DFT results

According to DFT-r2SCAN, Mn2Al3Si3O11(OH)3 (P21/m) has a spin moment at the Mn site of 4.24 μ_B. When ThSi2 (P6/mmm) is measured, the volume is 20.38 Å³/atom (diffraction). According to LAK, ThSi2 (P6/mmm) has an average volume per atom of 20.7 Å³/atom. As measured, Cr3Ir (Pm-3n) has a = 4.685 Å (diffraction). According to r2SCAN+rVV10, Cr3Ir (Pm-3n) has a cell parameter a of 4.695 Å. Experiment gives BeO (P63mc) a volume of 6.90 Å³/atom (diffraction). According to RPBE, bromellite (beryllium monoxide) has an average volume per atom of 7.2 Å³/atom. At the r2SCAN0 level, A15 triniobium aluminide shows a net magnetization of 0.53 Bohr magnetons per atom. According to PBE+D3, Mg3Al2Si3O12 (Ia-3d) has a maximum phonon frequency at Γ with the non-analytical term correction of 1037 cm-1. At the DFT (LDA) level, tetragonal yttrium(III) phosphate shows a maximum phonon frequency at Γ with the non-analytical term correction of 1186 cm-1. In the lab, CsIO3 (R3m) shows a volume of 20.37 Å³/atom (296 K, diffraction). According to LAK, CsIO3 (caesium iodate) (R3m) has an average volume per atom of 20.8 Å³/atom. At the DFT-PBE level, kagome metal CsTi3Bi5 shows a cell parameter a of 5.819 Å and a unit cell dimension c of 9.984 Å. Experiment gives Ta5Si3 (I4/mcm) a volume of 15.76 Å³/atom (diffraction). At the optB86b-vdW level, α-Ta5Si3 (I4/mcm) shows an average volume per atom of 15.8 Å³/atom. Experiment gives Sn2S3 (Pnma) a band gap of 1.1 eV. According to HSE06+D3, ottemannite Sn2S3 (Pnma) has a calculated energy band gap of 1.06 eV. At the PET-OMAD, harmonic, on a structure that the potential relaxed and DFT didn't level, beta-Bi2Mo2O9 (remark: without LO-TO splitting) shows a highest-frequency Γ mode without LO–TO splitting of 895 cm-1. According to AM05, A15 Ti3Ir (Pm-3n) has a net magnetization of 0.00 Bohr magnetons per atom. At the revPBE level, Ba2TiGe2O8 (barium titanium germanate) (Cmm2) shows an electronic dielectric constant of 3.40. At the PBE0 level, perovskite calcium metastannate shows a C33 of 272 GPa, a C44 of 82.7 GPa and a C66 of 100 GPa. According to rev-vdW-DF2, K2PdSe10 (Pbam) has an average volume per atom of 28.7 Å³/atom. Measurements on Cs2CdGe3Se8 (P212121) find a volume of 31.10 Å³/atom (293 K, diffraction). According to RPBE, Cs2CdGe3Se8 (P212121) (remark: it relaxed far from the starting structure) has an average volume per atom of 40.3 Å³/atom. Experimentally, Sr2SnSe5 (P21212) has a volume of 26.77 Å³/atom (293 K, diffraction). At the DFT-r2SCAN level, Sr2SnSe5 (P21212) shows an average volume per atom of 27.6 Å³/atom. Measurements on Ba5(BO3)3F (Pnma) find an optical gap of 5.42 eV (orthorhombic, Sr5(BO3)3F type, single crystal, 80 K, optical absorption). At the PBE0 level, Ba5(BO3)3F (Pnma) (on the r2SCAN structure) shows a calculated energy band gap of 6.42 eV. According to DFT-PBEsol, Sr5Nb4O15 (P-3c1) has an E_form of -3.02 eV/atom. According to B3LYP, spinel tritin tetranitride has a C33 of 269 GPa, a C44 of 140 GPa and a C66 of 140 GPa. At the BEEF-vdW level, zincochromite (zinc chromite) shows a spin moment at the Cr site of 2.41 μ_B. Experimentally, MgH2 (P42/mnm) has a formation enthalpy of -0.26 eV/atom (298.15 K). At the DFT-r2SCAN level, α-magnesium dihydride shows an E_form of -0.27 eV/atom. Measurements on Pt (Fm-3m) find a bulk modulus of 278.3 GPa (300 K). According to DFT-PBEsol, Pt (platinum) has a bulk elastic modulus of 288 GPa. At the revPBE level, Ti2GaN (P63/mmc) shows an E_form of -1.12 eV/atom. According to r2SCAN0, SrFe2As2 (strontium iron arsenide) (I4/mmm) (remark: in its own antiferromagnetic order) has a net magnetization of 0.00 Bohr magnetons per atom. As measured, V2O3 (R-3c) has a bulk modulus of 165.79 GPa (α-Al2O3 type (trigonal), single crystal, 273 K, isothermal, Hill average, ultrasonic pulse). At the optB88-vdW level, corundum-type V2O3 (R-3c) shows a bulk elastic modulus of 213 GPa. Measurements on SmRh2 (Fd-3m) find a formation enthalpy of -196.5 kJ/mol, or -0.6789 eV/atom (direct synthesis calorimetry at 1273 K). At the RPBE level, SmRh2 (Fd-3m) shows an E_form of -0.67 eV/atom. At the B3LYP level, Bi3(TeO6)(BO3) (P63) (on the r2SCAN structure) shows a calculated energy band gap of 4.46 eV. Measurements on FeO (Fm-3m) find an ordered moment of 4.03 μB (for Fe, for the composition Fe₀.₉₉O, at 8 K, by neutron diffraction, on a powder). According to PBEsol with its own U and V, FeO (iron monoxide) (Fm-3m) (geometry: r2SCAN+U) has a spin moment at the Fe site of 3.36 μ_B. At the PET-OMat (a learned potential that was trained on PBE), at its own relaxed structure and not DFT's level, Ru2TiSi (Fm-3m) shows an average volume per atom of 13.5 Å³/atom. Experimentally, LaScO3 (Pnma) has a volume of 13.31 Å³/atom (diffraction). At the vdW-DF3-opt2 level, orthorhombic lanthanum scandium oxide (Pnma) shows an average volume per atom of 13.2 Å³/atom.